Simulation summary

With rev-vdW-DF2, we obtain for Pt3S4 (platinum sulfide) [C2/m] an enthalpy of formation of -0.3 eV/atom. Calculations on CrRu5Si4 [P4/mmm] with DFT-PBEsol (remark: not the ground state) yield an incompressibility of 243 GPa. With DFT-PBEsol, we obtain for LaCrRh6 intermetallic [P4/mmm] (remark: without LO-TO splitting) a maximum zone-center phonon frequency (no LO-TO splitting) of 250 cm^-1. With DFT-HSE06, we obtain for HfIrSi [Pnma] a θ_D from the mean sound velocity of 394.5 K. Experiment gives HfIrSi (Pnma) a Debye temperature of 325 K (polycrystal, calorimetric, T³ term of the normal-state heat capacity below 5 K). With HISS, we obtain for CoMn2S2O4 [Cm] (+1.6% axial strain in the [010] direction) (remark: doubtful: the k-mesh, or the interpolation on it, may be too coarse) a magnetization M of 0.7 μB/atom. Calculations on Nb5Ag intermetallic [Cmmm] (+0.8% axial strain in the [001] direction) with DFT-r2SCAN yield a lattice parameter along the a axis of 4.668 Å, a unit-cell parameter b of 13.50 Å, a c-axis length of 3.398 Å, a density of 8.881 g/cm^3, a mean nearest-neighbour distance of 2.800 Å and a minimum first-shell distance around Ag of 2.887 Å. Calculations on Ta3HfSi2C6 [P3m1] with DFT-r2SCAN yield a density of 8.924 g/cm^3, a mean nearest-neighbour distance of 1.989 Å, a lattice parameter along the a axis of 3.315 Å, a c-axis length of 16.62 Å and a mean bond length between the Hf site and its 4 nearest neighbours of 2.133 Å. With DFT-PBEsol, we obtain for Zn2GaAl3O8 (zinc gallium aluminum oxide) [Cm] (remark: doubtful) a harmonic mean of the directional hole effective masses of 1.797 m₀. Calculations on Al3Sc2BN6 [R3] (under biaxial strain of +2% in the (0001) plane) with DFT-HSE06 yield a calculated min. direct gap of 4.564 eV and a harmonic mean of the directional hole effective masses of 1.035 m₀. With SOGGA, we obtain for PdIn6 intermetallic [P4/mmm] an enthalpy of formation of -0.1 eV/atom. Calculations on SrLaPt2P2 (strontium lanthanum platinum phosphide) [P-3m1] (under biaxial strain of -1% in the (0001) plane) with PET-OMat-S (machine-learned potential) yield an energy difference ΔE with respect to the unstrained lattice of 3.215 meV per atom and an average in-plane normal stress (+ tensile, − compressive) of -2.451 GPa. Calculations on ordered Si0.5Ge0.3Sn0.2 [Cm] (-1.5% axial strain in the [001] direction) with DFT-r2SCAN yield a d_max from Sn to its first coordination shell of 2.635 Å and an average strain perpendicular to the loading direction of 0.263 %. With SevenNet-0 (machine-learned potential), we obtain for Al2PtRh2IrMn2 [P-4m2] a lowest optical phonon frequency at Γ (imaginary shown as negative) of 43.49 cm^-1. With r2SCAN+D3(BJ), we obtain for VPt2Se6 (vanadium platinum selenide) [P-3m1] (constrained to the VPt2S6 lattice) a calculated E_gap of 0.0 eV. Calculations on Ti2NbMoCo4Al4 [Cm] with vdW-DF2 yield an enthalpy of formation of -0.3 eV/atom. With vdW-DF3-opt2, we obtain for ordered Ge0.125Si0.875 [R-3m] (+2.4% (0001) biaxial strain, out-of-plane dimension fixed) a calculated E_gap of 0.0 eV. With DFT-PBEsol, we obtain for Co3Ni4 intermetallic [I4/mmm] (under 2 GPa) an average volume per atom of 10 A^3/atom. With DFT-HSE06, we obtain for WRu3CoSi5 [P4mm] a calculated E_gap of 0.0 eV. Calculations on CuLiK4AsSb [Cm] with DFT-HSE06 yield an enthalpy of formation of -0.5 eV/atom. Calculations on Hf3Fe2Cu intermetallic [P4/mmm] with MACE-MPA-0 (machine-learned potential) yield an average volume per atom of 16 A^3/atom. With MACE-MPA-0 (machine-learned potential), we obtain for MnRh2In4 [P4/mmm] a single-crystal elastic constant C44 of 51.43 GPa, a highest Γ-point phonon frequency of the simulation cell of 192.8 cm^-1, a Hill-averaged Poisson ratio of 0.352, a polycrystalline longitudinal sound velocity of 3.892 km/s, a polycrystalline transverse sound velocity of 1.860 km/s and a θ_D from the mean sound velocity of 232.7 K. With DFT-r2SCAN, we obtain for BaPdRhGe2 (barium palladium rhodium germanide) [F222] (F222 ordering) a near-Fermi-level density of states (DOS, window half-width ≈ 0.4 eV) of 0.519 states/eV per atom and an energy relative to the I-4m2 ordering of -10.28 meV per atom. With PBEsol+D3(BJ), we obtain for GeF4 [C2/c] a conduction-band effective mass of 0.70 m₀. Calculations on Ge7Si6C3 [R3m] with rSCAN yield a near-Fermi-level density of states (DOS, window half-width ≈ 0.4 eV) of 0.108 states/eV per atom.